Relaxed structures from a DFT study of Ti on Ga's site in GaAs (F-43m); neutral

They can include metastable forms, forms that only their symmetry keeps from distorting, and reference structures, such as a clean host or a free molecule. Many lattices were held, and may come from another functional.

A supercell with the defect (32 As, 31 Ga and 1 Ti atoms, net moment 1 μB), relaxed in r2SCAN:
64
Lattice="0 11.3437 0 -11.3437 0 0 0 0 11.3437" pbc="T T T"
Ga -8.502 2.838 0
Ga -2.841 2.838 -0.001
Ga -5.672 5.669 0
Ga 0 5.668 0
Ga -8.502 8.499 -0.001
Ga -2.841 8.499 0
Ga -5.672 11.34 0
Ti 0 11.341 0
As -4.251 1.411 1.418
As -1.414 4.248 1.418
As -7.087 4.253 1.418
As -9.929 7.089 1.418
As -4.256 7.084 1.418
As -7.092 9.926 1.418
As -9.905 1.436 1.461
As -1.439 9.902 1.46
Ga -5.669 2.831 2.832
Ga -8.509 5.671 2.832
Ga -2.834 5.666 2.832
Ga -5.674 8.506 2.833
Ga -8.492 0.002 2.857
Ga -11.338 2.848 2.858
Ga -0.005 8.489 2.857
Ga -2.851 11.335 2.857
As -7.078 1.42 4.264
As -1.42 1.417 4.259
As -9.921 4.262 4.264
As -4.255 4.252 4.25
As -7.088 7.085 4.25
As -1.423 7.076 4.264
As -9.923 9.92 4.259
As -4.265 9.918 4.264
Ga -8.504 2.836 5.674
Ga -2.839 2.836 5.67
Ga -5.672 5.668 5.672
Ga 0 5.669 5.672
Ga -8.504 8.501 5.669
Ga -2.839 8.502 5.674
Ga -5.672 11.341 5.672
Ga 0 11.34 5.672
As -9.923 1.417 7.084
As -4.265 1.42 7.079
As -7.088 4.252 7.093
As -1.423 4.262 7.079
As -9.921 7.075 7.079
As -4.255 7.085 7.093
As -7.078 9.918 7.079
As -1.42 9.92 7.084
Ga -2.851 0.002 8.486
Ga -5.674 2.831 8.511
Ga -0.005 2.848 8.485
Ga -8.509 5.666 8.511
Ga -2.834 5.671 8.511
Ga -11.338 8.489 8.486
Ga -5.669 8.506 8.511
Ga -8.492 11.335 8.486
As -7.092 1.411 9.925
As -1.439 1.436 9.882
As -9.929 4.248 9.925
As -4.257 4.253 9.925
As -7.087 7.084 9.925
As -1.414 7.089 9.925
As -9.904 9.902 9.883
As -4.251 9.926 9.925

A supercell with the defect (108 As, 107 Ga and 1 Ti atoms, net moment 1 μB), relaxed in r2SCAN:
216
Lattice="0 17.0155 0 -17.0155 0 0 0 0 17.0155" pbc="T T T"
Ga -11.345 0.001 0
Ga -5.67 0 0
Ga -8.508 2.836 0
Ga -14.162 2.863 0.007
Ga -5.681 5.682 0.002
Ga 0 5.676 0
Ga -14.177 8.508 0
Ga -8.507 8.508 0
Ga -2.838 8.508 0
Ga -11.334 11.334 0.002
Ga 0 11.34 0
Ga -8.508 14.18 0
Ga -2.852 14.155 0.006
As -9.926 1.418 1.417
As -4.25 1.419 1.416
As -15.574 1.465 1.442
As -12.746 4.274 1.421
As -7.089 4.253 1.419
As -1.421 4.263 1.421
As -15.597 7.093 1.419
As -9.92 7.093 1.42
As -4.258 7.093 1.42
As -12.758 9.922 1.42
As -7.095 9.923 1.42
As -1.419 9.923 1.419
As -4.268 12.743 1.421
As -15.595 12.752 1.422
As -9.926 12.762 1.419
As -12.765 15.596 1.415
As -7.089 15.598 1.418
As -1.435 15.554 1.436
Ga -14.174 0 2.842
Ga -8.508 0 2.835
Ga -11.343 2.838 2.834
Ga -5.67 2.834 2.835
Ga -14.177 5.679 2.838
Ga -8.507 5.67 2.837
Ga -2.838 5.677 2.838
Ga -11.34 8.508 2.838
Ga -5.675 8.508 2.838
Ga 0 8.508 2.838
Ga -14.177 11.339 2.838
Ga -8.508 11.346 2.837
Ga -2.838 11.337 2.838
Ga -11.346 14.181 2.835
Ga -5.673 14.178 2.835
Ga -2.84 17.013 2.841
Ga -17.011 2.862 2.854
Ga -0.006 14.154 2.853
As -12.758 1.42 4.258
As -7.09 1.418 4.253
As -1.416 1.419 4.251
As -15.595 4.273 4.269
As -9.925 4.253 4.255
As -4.254 4.253 4.254
As -12.758 7.092 4.257
As -7.091 7.088 4.256
As -1.42 7.093 4.258
As -15.596 9.923 4.258
As -9.925 9.927 4.256
As -4.258 9.923 4.257
As -1.421 12.743 4.268
As -12.762 12.762 4.254
As -7.091 12.762 4.255
As -15.601 15.595 4.252
As -9.926 15.598 4.254
As -4.257 15.596 4.257
Ga -11.341 -0.001 5.674
Ga -5.674 0.001 5.674
Ga 0 0 5.67
Ga -14.181 2.838 5.673
Ga -8.507 2.836 5.672
Ga -2.835 2.834 5.67
Ga -11.342 5.671 5.673
Ga -5.672 5.671 5.672
Ga -0.002 5.682 5.681
Ga -14.177 8.508 5.675
Ga -8.507 8.508 5.672
Ga -2.838 8.508 5.675
Ga -17.014 11.335 5.681
Ga -11.343 11.345 5.672
Ga -5.673 11.345 5.673
Ga -14.18 14.181 5.67
Ga -8.508 14.18 5.672
Ga -2.835 14.178 5.673
As -15.598 1.417 7.09
As -9.925 1.419 7.091
As -4.254 1.418 7.09
As -12.76 4.253 7.09
As -7.09 4.253 7.09
As -1.419 4.253 7.09
As -15.595 7.093 7.095
As -9.925 7.09 7.09
As -4.256 7.088 7.091
As -12.76 9.927 7.091
As -7.09 9.926 7.09
As -1.42 9.923 7.095
As -15.597 12.762 7.09
As -9.925 12.762 7.09
As -4.256 12.762 7.09
As -12.762 15.597 7.09
As -7.091 15.598 7.091
As -1.418 15.598 7.089
Ga -14.179 0 8.508
Ga -8.508 0 8.507
Ga -2.836 0 8.508
Ga -11.343 2.836 8.509
Ga -5.672 2.836 8.507
Ga 0 2.836 8.508
Ga -14.178 5.67 8.508
Ga -8.508 5.672 8.508
Ga -2.837 5.67 8.507
Ga -11.343 8.508 8.508
Ga -5.672 8.508 8.507
Ga 0 8.508 8.507
Ga -14.178 11.346 8.507
Ga -8.508 11.344 8.507
Ga -2.837 11.346 8.508
Ga -11.343 14.18 8.507
Ga -5.672 14.18 8.508
Ga 0 14.18 8.508
As -12.762 1.418 9.926
As -7.091 1.419 9.925
As -1.418 1.417 9.926
As -15.597 4.253 9.926
As -9.926 4.253 9.926
As -4.255 4.253 9.925
As -12.76 7.088 9.925
As -7.091 7.089 9.925
As -1.42 7.093 9.919
As -15.595 9.922 9.921
As -9.925 9.926 9.925
As -4.256 9.927 9.925
As -12.761 12.763 9.926
As -7.091 12.762 9.925
As -1.419 12.762 9.926
As -15.598 15.598 9.926
As -9.925 15.598 9.925
As -4.254 15.597 9.926
Ga -11.341 0.001 11.341
Ga -5.674 -0.001 11.341
Ga 0 0 11.345
Ga -14.18 2.834 11.346
Ga -8.509 2.836 11.344
Ga -2.834 2.838 11.342
Ga -17.013 5.683 11.333
Ga -11.343 5.67 11.343
Ga -5.673 5.671 11.342
Ga -14.177 8.508 11.34
Ga -8.508 8.508 11.342
Ga -2.838 8.508 11.34
Ga -11.342 11.345 11.342
Ga -5.672 11.345 11.343
Ga -0.002 11.334 11.334
Ga -14.181 14.178 11.343
Ga -8.507 14.18 11.343
Ga -2.836 14.181 11.345
As -1.421 4.274 12.746
As -15.595 12.742 12.747
As -15.601 1.42 12.766
As -9.926 1.418 12.762
As -4.258 1.42 12.758
As -12.762 4.253 12.762
As -7.09 4.253 12.76
As -15.596 7.093 12.758
As -9.925 7.088 12.76
As -4.258 7.092 12.758
As -12.758 9.923 12.758
As -7.091 9.927 12.76
As -1.42 9.922 12.758
As -9.926 12.763 12.761
As -4.254 12.762 12.762
As -12.758 15.596 12.758
As -7.09 15.597 12.762
As -1.415 15.595 12.765
Ga -8.508 0 14.179
Ga -2.842 0 14.173
Ga -11.346 2.834 14.18
Ga -5.673 2.837 14.181
Ga -0.007 2.864 14.161
Ga -14.177 5.676 14.177
Ga -8.509 5.67 14.178
Ga -2.838 5.679 14.177
Ga -11.34 8.507 14.177
Ga -5.675 8.508 14.177
Ga 0 8.508 14.177
Ga -14.177 11.336 14.177
Ga -8.507 11.346 14.178
Ga -2.839 11.339 14.177
Ga -17.012 14.152 14.162
Ga -11.343 14.179 14.181
Ga -5.67 14.181 14.18
Ga -14.175 17.012 14.175
As -12.766 1.42 15.601
As -7.09 1.417 15.598
As -1.441 1.465 15.573
As -15.595 4.263 15.595
As -9.926 4.253 15.597
As -4.268 4.272 15.595
As -12.758 7.093 15.596
As -7.095 7.093 15.595
As -1.419 7.093 15.597
As -15.597 9.922 15.597
As -9.921 9.923 15.595
As -4.258 9.922 15.596
As -12.748 12.742 15.595
As -7.09 12.762 15.597
As -1.422 12.752 15.595
As -15.578 15.548 15.578
As -9.927 15.598 15.598
As -4.251 15.595 15.601
Ti -17.012 0.006 17.012
Ga -2.853 2.862 17.011
Ga -11.333 5.683 17.013
Ga -5.681 11.335 17.014
Ga -14.163 14.153 17.012

A supercell with the defect (32 As, 31 Ga and 1 Ti atoms, net moment 1 μB), relaxed in HSE06 with r2SCAN's correction to the forces for the k-mesh:
64
Lattice="0 11.3332 0 -11.3332 0 0 0 0 11.3332" pbc="T T T"
Ti -11.332 0.002 0.003
Ga -5.667 -0.001 0.001
Ga -8.493 2.84 0.002
Ga -5.666 5.667 0
Ga -0.001 5.666 0.001
Ga -2.839 8.494 0.003
As -4.247 1.413 1.416
As -1.414 4.247 1.417
As -7.078 4.255 1.416
As -9.92 7.086 1.416
As -4.253 7.08 1.417
As -7.086 9.919 1.417
As -9.887 1.446 1.469
As -1.443 9.89 1.467
Ga -5.664 2.832 2.83
Ga -8.501 5.67 2.83
Ga -2.833 5.664 2.831
Ga -5.67 8.5 2.831
Ga -8.483 0.002 2.858
Ga -11.331 2.85 2.858
Ga -0.005 8.482 2.856
Ga -2.851 11.328 2.856
As -4.251 4.251 4.247
As -7.082 7.082 4.247
As -7.071 1.422 4.259
As -1.42 1.419 4.256
As -9.911 4.263 4.259
As -1.421 7.072 4.26
As -9.914 9.913 4.255
As -4.262 9.913 4.26
Ga -5.667 0 5.667
Ga -0.001 -0.001 5.667
Ga -8.497 2.836 5.667
Ga -2.836 2.836 5.666
Ga -5.667 5.666 5.667
Ga 0 5.666 5.667
Ga -8.497 8.497 5.666
Ga -2.837 8.497 5.668
As -9.913 1.42 7.077
As -4.262 1.422 7.073
As -7.082 4.251 7.086
As -1.42 4.262 7.073
As -9.911 7.072 7.073
As -4.251 7.082 7.086
As -7.072 9.913 7.073
As -1.42 9.913 7.078
Ga -2.852 0.002 8.477
Ga -5.67 2.831 8.504
Ga -0.004 2.849 8.477
Ga -8.501 5.663 8.504
Ga -2.833 5.668 8.503
Ga -11.331 8.481 8.478
Ga -5.665 8.5 8.503
Ga -8.484 11.329 8.478
As -7.086 1.413 9.917
As -1.443 1.441 9.864
As -9.919 4.247 9.917
As -4.253 4.253 9.916
As -7.08 7.08 9.916
As -1.414 7.085 9.917
As -9.893 9.891 9.864
As -4.248 9.919 9.917
Ga -2.839 2.837 11.331
Ga -8.496 8.494 11.33

A supercell with the defect (32 As, 31 Ga and 1 Ti atoms, net moment 1 μB), relaxed in PBEsol with r2SCAN's correction to the forces for the k-mesh:
64
Lattice="0 11.3667 0 -11.3667 0 0 0 0 11.3667" pbc="T T T"
Ga -5.684 0 0
Ti 0 0 0
Ga -2.847 2.846 0.004
Ga -5.684 5.683 0
Ga 0 5.683 0
Ga -8.52 8.52 0.004
As -9.937 1.43 1.442
As -4.26 1.417 1.421
As -7.103 4.264 1.421
As -1.416 4.261 1.421
As -9.95 7.107 1.421
As -4.263 7.103 1.421
As -1.429 9.938 1.442
As -7.106 9.951 1.421
Ga -5.682 2.839 2.839
Ga -8.528 5.685 2.839
Ga -2.84 5.681 2.839
Ga -5.686 8.527 2.839
Ga -8.515 0.005 2.859
Ga -11.361 2.852 2.859
Ga -0.006 8.514 2.859
Ga -2.853 11.36 2.859
As -7.095 1.426 4.272
As -1.422 1.423 4.266
As -9.941 4.271 4.272
As -4.264 4.265 4.258
As -7.102 7.102 4.258
As -1.425 7.096 4.272
As -9.944 9.945 4.266
As -4.271 9.942 4.272
Ga -5.684 0 5.684
Ga 0 0 5.684
Ga -8.522 2.844 5.688
Ga -2.845 2.844 5.68
Ga -5.684 5.683 5.684
Ga 0 5.683 5.684
Ga -8.522 8.522 5.68
Ga -2.845 8.522 5.688
As -9.944 1.423 7.1
As -4.271 1.426 7.094
As -7.102 4.265 7.108
As -1.425 4.271 7.094
As -9.941 7.096 7.094
As -4.264 7.102 7.108
As -7.095 9.942 7.094
As -1.422 9.945 7.1
Ga -2.853 0.005 8.508
Ga -5.686 2.839 8.528
Ga -0.006 2.852 8.508
Ga -8.528 5.681 8.528
Ga -2.84 5.685 8.528
Ga -11.361 8.514 8.508
Ga -5.682 8.527 8.528
Ga -8.515 11.36 8.508
As -7.106 1.417 9.945
As -1.429 1.43 9.924
As -9.95 4.261 9.945
As -4.263 4.264 9.945
As -7.103 7.103 9.945
As -1.416 7.107 9.945
As -9.937 9.938 9.924
As -4.26 9.951 9.945
Ga -8.52 2.846 11.363
Ga -2.847 8.52 11.363
